Computed values

- FeSn4 (P4/mcc): GGA-PBEsol lattice parameter a 6.113 angstrom, lattice parameter c 5.882 angstrom, D_calc 8.019 g/cm3, average nearest-neighbour interatomic distance 2.669 angstrom, minimum nearest-neighbour distance 2.669 angstrom
- Sr3MgP (No. 221): r²SCAN lattice parameter a 5.919 angstrom
- W3Al (No. 223), Zn_Al, on 1 of 8 sublattice sites: r²SCAN lattice parameter a 4.975 angstrom, average of the 12 shortest interatomic distances from the doping site 2.777 angstrom, relative change in volume per atom -0.154 %
- AuGa2 (No. 139), Sn_Ga, -1% biaxial strain in the (001) plane, 1/16 doping: GGA-PBEsol lattice parameter a 4.258 angstrom, lattice parameter c 6.302 angstrom, average of the 4 shortest interatomic distances from the doping site 2.715 angstrom, relative change in volume per atom 1.074 %
- ZnSnSb2 (I-42d), P substituting for Sn, 1 in 8: r²SCAN (remark: doubtful: the k-mesh, or the interpolation on it, may be too coarse) lattice parameter a 6.347 angstrom, lattice parameter c 12.41 angstrom
- beta-As2Te3 (No. 166), P_As, on 1 of 14 sublattice sites: r2SCAN+D3(BJ) lattice parameter a 4.047 angstrom, lattice parameter c 29.88 angstrom, average of the 6 shortest interatomic distances from the doping site 2.926 angstrom, relative change in volume per atom 0.437 %
- Hf3NiSi3 (C2/m), Ga substituting for Si (next to 7 Hf, 1 Ni and 1 Si), 1 in 18: r²SCAN lattice parameter a 9.740 angstrom, b lattice parameter 3.812 angstrom, lattice parameter c 12.80 angstrom, average of the 9 shortest interatomic distances from the doping site 2.704 angstrom, relative change in volume per atom 0.423 %
- In3GaAl3P7 (No. 44): r²SCAN lattice parameter a 3.991 angstrom, b lattice parameter 3.994 angstrom, lattice parameter c 39.71 angstrom
- SnF3 (No. 15): GGA-PBEsol lattice parameter a 10.26 angstrom, b lattice parameter 5.398 angstrom, lattice parameter c 10.41 angstrom
- ordered Mg0.25Zn0.75Se (No. 215): r²SCAN lattice parameter a 5.736 angstrom
- 2H-MoS2 (No. 194), Gd_Mo, on 1 of 8 sublattice sites: rVV10 lattice parameter a 3.303 angstrom, lattice parameter c 12.29 angstrom, average of the 6 shortest interatomic distances from the doping site 2.630 angstrom, relative change in volume per atom 4.438 %
- PuZn2 (No. 227): GGA-PBEsol lattice parameter a 7.536 angstrom [observed: a = 7.747 Å (Cu2Mg type, Zn-rich limit)]
- ordered HfS0.75Se1.25 (No. 6): r2SCAN+D3(BJ) lattice parameter a 6.409 angstrom, b lattice parameter 3.701 angstrom, lattice parameter c 12.17 angstrom
- InVO4-V, P_O (2-fold site), doped with 12.5% phosphorus: r²SCAN lattice parameter a 4.832 angstrom, b lattice parameter 6.139 angstrom, lattice parameter c 5.103 angstrom, mean distance between the dopant and the closest atom 1.643 angstrom, relative change in volume per atom 13.78 %
- TaFeTe2 (P3m1): r2SCAN+D3(BJ) lattice parameter a 4.055 angstrom, lattice parameter c 6.811 angstrom, D_calc 8.425 g/cm3, average nearest-neighbour interatomic distance 2.542 angstrom, average layer-to-layer distance 6.811 angstrom
- MnPt2Sn4 (No. 166), Au_Pt, on 1 of 8 sublattice sites: r²SCAN lattice parameter a 4.390 angstrom, lattice parameter c 27.42 angstrom, average of the 8 shortest interatomic distances from the doping site 2.824 angstrom, relative change in volume per atom 0.922 %
- ZrP2O6F2, sheet: HSE lattice parameter a 5.446 angstrom, thickness d from the bottommost to the topmost atom 6.267 angstrom
- Y3Pd12In (P4/mmm), Ta substituting for Y (site 2 of 2), 1 in 6: r²SCAN lattice parameter a 4.058 angstrom, lattice parameter c 16.13 angstrom, average of the 12 shortest interatomic distances from the doping site 2.795 angstrom, relative change in volume per atom -1.678 %
- RbBS3 (P21/c): HSE lattice parameter a 7.218 angstrom, b lattice parameter 12.02 angstrom, lattice parameter c 5.845 angstrom, D_calc 2.605 g/cm3, average nearest-neighbour interatomic distance 2.217 angstrom, conventional-cell β 104.5 degrees [observed: a = 7.082, b = 11.863, c = 5.794 Å (X-ray diffraction, on the paper's own axes)]
- beta-ZrSi, Au_Si, on 1 of 12 sublattice sites: r²SCAN lattice parameter a 3.791 angstrom, b lattice parameter 10.01 angstrom, lattice parameter c 3.785 angstrom, average of the 9 shortest interatomic distances from the doping site 2.780 angstrom, relative change in volume per atom 1.922 %
- Sr2AlGeAs (No. 11): HSE lattice parameter a 7.680 angstrom, b lattice parameter 4.285 angstrom, lattice parameter c 9.469 angstrom, D_calc 3.899 g/cm3, average nearest-neighbour interatomic distance 2.665 angstrom, conventional-cell β 107.0 degrees
- Hf3Nb4C2N5 (No. 1), Se_N (site 3 of 5), on 1 of 10 sublattice sites: r²SCAN lattice parameter a 3.198 angstrom, b lattice parameter 7.216 angstrom, lattice parameter c 8.004 angstrom, average of the 6 shortest interatomic distances from the doping site 2.522 angstrom, relative change in volume per atom 5.081 %
- CuFeSb (No. 129): r²SCAN lattice parameter a 3.873 angstrom, lattice parameter c 6.379 angstrom, D_calc 8.372 g/cm3, average nearest-neighbour interatomic distance 2.641 angstrom, minimum nearest-neighbour distance 2.623 angstrom [observed: a = 3.912, c = 6.262 Å (polycrystal, 300 K, structure refinement)]
- Ga2Al4N3P3 (Cm), Si substituting for Ga (4-fold site), 1 in 4: r²SCAN lattice parameter a 17.98 angstrom, b lattice parameter 3.530 angstrom, lattice parameter c 5.664 angstrom, average of the 2 shortest interatomic distances from the doping site 1.770 angstrom, relative change in volume per atom -0.544 %